Calculated properties

* platinum palladium silicide Pt3PdSi4 (Pm, #6): GGA-PBE density of states within about 0.4 eV of the Fermi level 0.246 states/eV per atom
* Al4AsPSb2 (Pm, #6): PET-OMAD-S+D3(BJ) (machine-learned potential) shear modulus (Hill average) 32.37 GPa, Young's modulus (Hill average) 83.41 GPa, highest zone-centre vibration of the computed cell 415.7 cm⁻¹, energy of mixing from Al2AsSb and Al2PSb in the Pmn21 structure 1.181 meV/atom, Poisson's ratio (Hill average) 0.288, Vickers hardness (empirical estimate) 4.888 GPa
* SbScSe2Te (R3m): HSE calculated band gap 0.8 eV
* Nb3BC (Pmc21): SCAN (remark: doubtful: it includes the strain energy of another functional's geometry) formation energy -0.5 eV per atom
* HgZnC2O6 (R-3), Ag substituting for Hg, 1 in 4: GGA-PBE lattice constant a 4.893 Å, lattice constant c 16.21 Å, mean distance from the doped site to its 6 nearest neighbours 2.397 Å, change in volume per atom -0.605 %
* GaInPAs (R3m, #160): GGA-PBEsol lattice constant a 4.069 Å, lattice constant c 20.13 Å
* lead titanium niobium oxide Pb2TiNbO6 (P4/mmm, #123), neutral Ti-on-Pb antisite (TiPb), vs. pure elements, 30 atoms/cell: GGA-PBEsol formation energy -1.1 eV
* B2 FeCo: LDA net magnetic moment 2.2 μB per atom [experiment: saturation moment per atom = 2.42 μB (magnetization)]
* hafnium titanium oxide HfTiO4 (Pc, #7): HSE calculated smallest direct gap 4.064 eV
* Zn2CdF2Br4 (I4/mmm): GGA-PBEsol mean electronic relative permittivity 3.756, long-wavelength refractive index (mean over directions) 1.938
* barium copper oxide Ba2CuO3 (Immm, #71), (1 0 0)-oriented surface, film thickness 7.6 Å: GGA-PBEsol surface energy 1.0 J/m²
* tungsten boride W2B (I4/mcm, #140): GGA-PBEsol density of states within about 0.2 eV of the Fermi level 0.575 states/eV per atom